First-principles data

Within rev-vdW-DF2, the (10-10) face of Au-Cu-Sn compound AuCuSn<sub>2</sub> [No. 164] (14.9 Å film) is found to have a work function of 4.4 eV.
The (100) face of TiPtSi<sub>2</sub> (titanium platinum silicide) [No. 31] (8.0 Å film) was studied in LDA, where its work function equals 4.6 eV.
The (001) face of TiPtSi (titanium platinum silicide) [No. 62] (18.3 Å film) was studied in LDA, where its work function equals 4.5 eV.
Within PBEsol, the (11-20) face of α-Tl (5.2 Å film) is found to have a work function of 3.8 eV. Experiment gives Tl (P63/mmc) a work function of 3.84 eV (compiled value for the polycrystalline element).
The (11-20) face of Au-Ag-Sn compound Au<sub>2</sub>AgSn [No. 187] (4.2 Å film) was studied in optB88-vdW, where its work function equals 4.5 eV.
The (001) face of RuCoSi<sub>2</sub> (ruthenium cobalt silicide) [No. 4] (13.7 Å film) was studied in PBE, where its work function equals 4.4 eV.
Within PBE+D3(BJ), a 2D form of ZrTe<sub>2</sub> (zirconium telluride) [No. 164] (4 layers) is found to have a work function of 4.9 eV.
Within r²SCAN, S-site I in a sheet of GeSSe (1 in 12) (remark: doubtful) is found to have a work function of 5.8 eV.
A sheet of TiSnS4 [C2/m] (2 layers) was studied in PBE+rVV10L, where its work function equals 6.4 eV.
The (001) surface of Fe2N [Pbcn] (7.1 Å film) was studied in PBEsol, where its work function equals 3.5 eV.
The (001) face of Pd-Sn compound PdSn<sub>4</sub> [No. 68] (9.8 Å film) was studied in PBE, where its work function equals 4.3 eV.
The (11-20) face of PdCoOSe [No. 160] (6.3 Å film) was studied in PBE, where its work function equals 5.0 eV.